Computed values

DFT-LDA predicts that RbTiSSe (Pmm2, #25) has a density of 3.424 g/cm³, a mean distance to the nearest neighbour of 2.536 Å, a lattice constant a of 3.910 Å, a lattice constant b of 4.073 Å, a lattice constant c of 7.442 Å and a mean distance from the Rb site to its 4 nearest neighbours of 3.159 Å.
GGA-PBEsol gives SrSnSe3 (P63/mmc) an energy of formation of -0.81 eV/atom.
r²SCAN predicts that cubic double perovskite Cs2NaBiF6 has a mean electron mass of 4.21 m_e.
r²SCAN predicts that NiCuAl2 (P4/mmm) (+2% uniaxial strain along [001]) (remark: without LO-TO splitting) has a top optical phonon of 347 cm-1.
GW (G₀W₀@LDA) predicts that ordered Ge0.5Si0.5C (P-4m2, #115) has a calculated band gap of 2.39 eV.
GGA-PBE predicts that SnGe6Pb (Pm, #6) (+2% biaxial strain parallel to (100)) has a lattice constant a of 7.359 Å, a lattice constant b of 4.353 Å, a lattice constant c of 7.601 Å, a density of 5.527 g/cm³, a mean distance to the nearest neighbour of 2.577 Å and a shortest distance from Pb to its first shell of neighbours of 2.716 Å.
optB88-vdW predicts that 2H-tungsten ditelluride (P6_3/mmc, #194) (remark: without LO-TO splitting) has a top optical phonon of 232 cm-1.
GGA-PBEsol predicts that a two-dimensional structure of chromium tribromide has a net moment of 0.75 μB/atom.
DFT-LDA predicts that Pt2CuAl (P4/mmm, #123) (under uniaxial strain of +3% in the [110] direction, other dimensions fixed) has a mean distance to the nearest neighbour of 2.636 Å, a shortest distance from Al to its first shell of neighbours of 2.636 Å and a longest distance from Al to its first shell of neighbours of 2.848 Å.
DFT-LDA gives LiH2AlCO5 (Imma, #74) an energy of formation of -2.18 eV/atom.
GW (G₀W₀@PBE) gives NbFeSb (F-43m) (+2.25% shear strain between [001] and [110]) a calculated band gap of 0.30 eV. Experimentally, unstrained NbFeSb (F-43m) has a band gap of 0.51 eV (at an unstated temperature, from high-temperature transport measurements).
r2SCAN+SOC gives scandium fluoride (Pm-3m, #221) a shear modulus (Hill average) of 43.55 GPa, a Young's modulus (Hill average) of 114.0 GPa, an elastic constant C11 of 260.0 GPa, an elastic constant C12 of 18.70 GPa, an elastic constant C44 of 18.39 GPa and a Poisson's ratio (Hill average) of 0.308.
MACE-MPA-0 (machine-learned potential) predicts that CoPt2RuSi4 (Pm, #6) has a volume of 14.1 Å³/atom.
PET-OMat-S (machine-learned potential) gives Ag2GeWSe6 (R3, #146) a volume of 23.8 Å³/atom.
LDA+SOC gives HfWN2 (P-6m2) (at 4 GPa) a density of states within about 0.2 eV of the Fermi level of 0.257 states/eV per atom and a mean Fermi velocity of 2.796 10⁵ m/s.
DFT-LDA gives Hg6S2SeTe3 (Cm, #8) (-1% biaxial strain parallel to (001)) an energy relative to the unstrained cell of 1.158 meV/atom and a mean in-plane stress, positive in tension of -0.611 GPa.
HSEsol gives ZrO2 (Pbca) a calculated smallest direct gap of 5.322 eV. Experimentally, ZrO2 (monoclinic, P21/c) has a smallest direct gap of 5.3 eV (electron energy loss spectroscopy).
r²SCAN predicts that A15 Cr3Ge (-2% biaxial strain parallel to (001)) has a density of states within about 0.2 eV of the Fermi level of 0.716 states/eV per atom.
PET-OMat-S (machine-learned potential) predicts that Co6ZrVGe5 (P-6m2, #187) (remark: without LO-TO splitting) has a top optical phonon of 355 cm-1.
GW (G₀W₀@PBEsol) gives ideal β-cristobalite germanium dioxide a calculated smallest direct gap of 6.093 eV. Experiment gives GeO2 (rutile, P42/mnm) a band gap of 4.6 eV.
GGA-PBE predicts that ordered GaP0.6As0.4 (R3m, #160) (uniaxially strained by -4.5% along [1-100]) has a mean electron mass of 0.17 m_e.
LDA+U predicts that ZnTaSbO6 (F-43m) has a volume of 12.9 Å³/atom.
r2SCAN+rVV10 gives ordered WS0.25Se1.75 (Cm, #8) (uniaxially strained by +3% along [100]) an energy relative to the unstrained cell of 1.917 meV/atom and a uniaxial stress, positive in tension of 0.978 GPa.
HSEsol gives Rb2MnF6 (Fm-3m) (+1.6% biaxial strain in the (111) plane, other dimensions held) a net moment of 0.33 μB/atom.
LDA+SOC predicts that ordered Sn0.25Si0.25Ge0.5 (P3m1, #156) has a density of states within about 0.2 eV of the Fermi level of 0.065 states/eV per atom.
PET-OMAD-S (machine-learned potential) predicts that wurtzite zinc telluride has an elastic constant C44 of 19.92 GPa, a Poisson's ratio (Hill average) of 0.293, a longitudinal speed of sound in a polycrystal of 3.723 km/s, a transverse speed of sound in a polycrystal of 2.016 km/s and an elastic Debye temperature of 220.6 K. Measurements on ZnTe (F-43m) find a Poisson's ratio of 0.3, a longitudinal speed of sound of 3.8 km/s (298 K) and a Debye temperature of 225 K (from low-temperature elastic constants, on a single crystal).
DFT-LDA predicts that LaYO3 (P3m1) has a mean electron mass of 0.97 m_e.
GGA-PBE predicts that In3GaAl2N6 (Cm) (+2% biaxial strain in the (100) plane, other dimensions held) has a mean distance to the nearest neighbour of 2.019 Å, a shortest distance from Al to its first shell of neighbours of 1.911 Å and a longest distance from Al to its first shell of neighbours of 2.002 Å.
GGA-PBE gives ordered NiSi0.25Ge0.75 (Pm, #6) (uniaxially strained by +1% along [100]) a lattice constant a of 5.412 Å, a lattice constant b of 3.416 Å, a lattice constant c of 5.799 Å, a density of 7.446 g/cm³, a mean distance to the nearest neighbour of 2.342 Å and a shortest distance from Ge to its first shell of neighbours of 2.350 Å.
PBE+U gives ordered Ca0.5Sr0.5TiO3 (Pmm2, #25) (uniaxially strained by +0.75% along [100]) a calculated smallest direct gap of 2.686 eV.
LDA (VWN) gives Li2AgP (P63/mmc) a density of states within about 0.2 eV of the Fermi level of 0.072 states/eV per atom.
r²SCAN predicts that Co2Ni (Cm, #8) (uniaxially strained by +2% along [001]) has a calculated band gap of 0.00 eV.